{"compound": "LuPtAs", "space_group": "P6₃/mmc", "method": "DFT-PBE", "calculated Eg [eV]": 0.0}
{"compound": "Zn3WN4", "space_group": "Pmn21", "method": "DFT-PBE", "volume [Å3/atom]": 13}
{"compound": "LaCr₂B₆", "space_group": "Immm", "method": "DFT-PBE", "volume [Å3/atom]": 10}
{"compound": "V2CrReB4", "space_group": "Pmm2", "method": "DFT-PBE", "volume [Å3/atom]": 9}
{"compound": "Sc(SO4)Cl", "space_group": "Pnma", "method": "r²SCAN+rVV10", "formation energy [eV/atom]": -2.3}
{"compound": "Cs₃NbSe₄", "space_group": "I4̄3m", "method": "DFT-PBE", "ρ [g/cc]": 3.91, "decomposition energy (negative if stable) [meV atom⁻¹]": 55, "cohesive energy [eV/atom]": 3.59}
{"compound": "ThHf₂Te₆", "space_group": "P3̄1m", "method": "r²SCAN+rVV10", "ρ [g/cc]": 7.34, "decomposition energy (negative if stable) [meV atom⁻¹]": 54, "cohesive energy [eV/atom]": 4.94}
{"compound": "KNaPtS₂", "space_group": "Cmc2₁", "method": "r²SCAN+rVV10", "volume [Å3/atom]": 22}
{"compound": "Y₃Bi₅Se₁₂", "space_group": "R3m", "method": "r²SCAN+rVV10, harmonic", "lowest zone-centre optical mode frequency calculated with r2SCAN (negative if imaginary) [cm⁻¹]": 42, "highest q = 0 phonon frequency from the analytic part of the r2SCAN dynamical matrix [cm⁻¹]": 216, "lowest r2SCAN vibrational frequency among modes that double the unit cell (negative for an imaginary mode) [cm⁻¹]": 17, "largest-magnitude imaginary frequency in the r2SCAN phonon spectrum (shown as negative, 0 if none) [cm⁻¹]": 0, "r²SCAN maximum phonon frequency ω_max [cm⁻¹]": 221, "r²SCAN mean phonon frequency [cm⁻¹]": 117}
{"compound": "Y₂RuSi₂", "space_group": "C2/m", "method": "DFT-r2SCAN", "volume [Å3/atom]": 20}
{"compound": "CuAu3S2", "space_group": "R-3m", "method": "DFT-r2SCAN", "formation energy [eV/atom]": -0.1}
{"compound": "Fr₂PdBr₄", "space_group": "I4/mmm", "method": "DFT-r2SCAN", "formation energy [eV/atom]": -1.3}
{"compound": "Ti₄Ta₃V", "space_group": "Im3̄m", "method": "DFT-r2SCAN", "ρ [g/cc]": 9.43, "decomposition energy (negative if stable) [meV atom⁻¹]": 155, "cohesive energy [eV/atom]": 5.78, "DOS at the Fermi level [per eV per atom]": 1.64}
{"compound": "LiSi4C2N3", "space_group": "C2221", "method": "DFT-r2SCAN", "ρ [g/cc]": 3.17, "decomposition energy (negative if stable) [meV atom⁻¹]": 102, "cohesive energy [eV/atom]": 5.80}
{"compound": "NiB₂O₄", "space_group": "P6₁22", "method": "r²SCAN+U", "remark": "the magnetic order is undecided", "largest atom-resolved magnetic moment [μ_B]": 1.72, "saturation magnetization [T]": 0.42}
{"compound": "K₄BaAs₂", "space_group": "P4̄m2", "method": "DFT-PBE", "volume [Å3/atom]": 36}
{"compound": "KIn(SO₄)₂", "space_group": "R3̄", "method": "DFT-r2SCAN", "G [GPa]": 22.5, "E-modulus [GPa]": 52}
{"compound": "Cs₂Co₂O₅", "space_group": "P321", "method": "r²SCAN+U", "largest atom-resolved magnetic moment [μ_B]": 2.79, "saturation magnetization [T]": 0.00, "ferromagnetic stabilization energy relative to the lowest competing magnetic order [meV per magnetic atom]": -502}
{"compound": "RbBa₂Ta₃O₁₀", "space_group": "Amm2", "method": "DFT-r2SCAN", "net spin moment [μB per atom]": 0.0}
{"compound": "BaCuTeF", "space_group": "P4/nmm", "method": "DFT-HSE06", "net spin moment [μB per atom]": 0.0}
{"compound": "LaCCl", "space_group": "C2/m", "method": "r²SCAN+rVV10", "formation energy [eV/atom]": -1.5}
{"compound": "ZnCoGeS₄", "space_group": "I4̄2m", "method": "DFT-r2SCAN", "net spin moment [μB per atom]": 0.0}
{"compound": "ErSbO4", "space_group": "P21/c", "method": "DFT-r2SCAN", "remark": "4f moments left out", "net spin moment [μB per atom]": 0.0}
{"compound": "MoCoP", "space_group": "Pnma", "method": "DFT-PBE", "ρ [g/cc]": 8.46, "decomposition energy (negative if stable) [meV atom⁻¹]": -106, "cohesive energy [eV/atom]": 5.57, "DOS at the Fermi level [per eV per atom]": 0.47}
{"compound": "Ti₄NbAlTe₂", "space_group": "C2/m", "method": "DFT-r2SCAN", "net spin moment [μB per atom]": 0.0}
{"compound": "Ni₃Sb₄O₆F₆", "space_group": "I4̄3m", "method": "r²SCAN+U", "volume [Å3/atom]": 14, "experiment": "volume = 13.87 Å³/atom (293 K, diffraction)"}
{"compound": "RbAg₂NbO₄", "space_group": "I4̄2m", "method": "DFT-HSE06", "formation energy [eV/atom]": -1.6}
{"compound": "Ba₂FeH₆", "space_group": "Fm3̄m", "method": "DFT-r2SCAN", "net spin moment [μB per atom]": 0.0}
{"compound": "BeV2O6", "space_group": "C2/c", "method": "DFT-HSE06", "calculated Eg^dir [eV]": 4.25}
{"compound": "ScCo₂Zn", "space_group": "Fm3̄m", "method": "DFT-r2SCAN", "ρ [g/cc]": 7.05, "decomposition energy (negative if stable) [meV atom⁻¹]": 174, "cohesive energy [eV/atom]": 3.82, "DOS at the Fermi level [per eV per atom]": 0.61}
{"compound": "YPtHg", "space_group": "P6̄2m", "method": "DFT-r2SCAN", "formation energy [eV/atom]": -0.9}
{"compound": "double perovskite Sr2FeIrO6", "space_group": "C2/m", "method": "DFT-r2SCAN", "ρ [g/cc]": 7.09, "decomposition energy (negative if stable) [meV atom⁻¹]": -17, "cohesive energy [eV/atom]": 5.34, "DOS at the Fermi level [per eV per atom]": 0.21}